Computed values

| Formula | Space group | Functional | K0 [GPa] | experimental value |
|---|---|---|---|---|
| TaV3Nb2N6 | P-6 | PET-OMat-S (machine-learned potential) | 294 | - |
| Cu₂InAlO₄ | P-3m1, No. 164 | GGA-PBEsol | 152 | - |
| GaB2P3 | Cmc21 | MACE-MPA-0 (machine-learned potential) | 99 | - |
| Y₂Sc₃AlN₆ | P3m1, No. 156 | SevenNet-0+D3(BJ) (machine-learned potential) | 203 | - |
| BeZn₃S₃Se | R3m, No. 160 | GGA-PBEsol | 79 | - |
| HfMoN2 | P-6m2 | GGA-PBEsol | 316 | - |
| ScBi₂AlO₆ | R3, No. 146 | MACE-MPA-0 (machine-learned potential) | 94 | - |
| chalcopyrite CuInSe2 | I-42d | r2SCAN+rVV10 | 65 | bulk modulus 72 GPa (X-ray diffraction in a diamond anvil cell) |
| HfTi₂Si₃C₆ | P31m, No. 157 | GGA-PBE | 173 | - |
| ZrMoTe8 | P422 | PET-OMAD-S (machine-learned potential) | 35 | - |
| Ag₄Bi₄Se₇S | R3m, No. 160 | PET-OMat-S (machine-learned potential) | 55 | - |
| TiNbSiGe | Cm, No. 8 | PET-OMat-S (machine-learned potential) | 128 | - |
| Be₂YTaSi₂ | P-3m1, No. 164 | PET-OMat-S (machine-learned potential) | 133 | - |
| Cd4Se3S | P-43m | MACE-MPA-0 (machine-learned potential) | 41 | - |
| Sr2TiPbO6 | P4mm | GGA-PBE | 80 | - |
| Sn2GeSi | R-3m | GFN1-xTB (tight binding) | 51 | - |
| MnFe₂ | Fmmm, No. 69 | PET-OMat-S (machine-learned potential) | 168 | - |
| InGaAl4P6 | P3m1 | GFN1-xTB (tight binding) | 70 | - |
| Si₅Ge₃ | P-43m, No. 215 | GGA-PBE | 78 | - |
| TiVO4 | P-421m | GGA-PBEsol | 234 | - |
| Pt₃NiSi₄ | Pm, No. 6 | GGA-PBEsol | 194 | - |
| PbGe5 | C2/m | PBE+D3 | 46 | - |
| W3MoSi8 | Cmmm | GGA-PBE | 215 | - |
| SnGeSi2O8 | P1 | MACE-MPA-0 (machine-learned potential) | 37 | - |
| Fe₂CoNi | P4/mmm, No. 123 | MACE-MPA-0 (machine-learned potential) | 151 | - |
| CoPdNi | P3m1, No. 156 | PET-OMat-S (machine-learned potential) | 182 | - |
| TiPdSi₂ | P2₁/m, No. 11 | PET-OMat-S (machine-learned potential) | 138 | - |
| W₂MoSi₆ | Fmmm, No. 69 | GGA-PBE | 214 | - |
| Al₆AsP₂Sb₃ | Cm, No. 8 | GGA-PBEsol | 64 | - |
| In₂Ga₄AlSb₇ | R3m, No. 160 | PET-MAD-S 1.6 (machine-learned potential) | 46 | - |
| Ti₂Ru₂IrRhAl₂ | I4mm, No. 107 | PET-MAD-S 1.6 (machine-learned potential) | 190 | - |
| rock salt GaAs | Fm-3m, No. 225 | PET-OMat-S (machine-learned potential) | 60 | GaAs (cubic, F-43m): bulk modulus 75 GPa |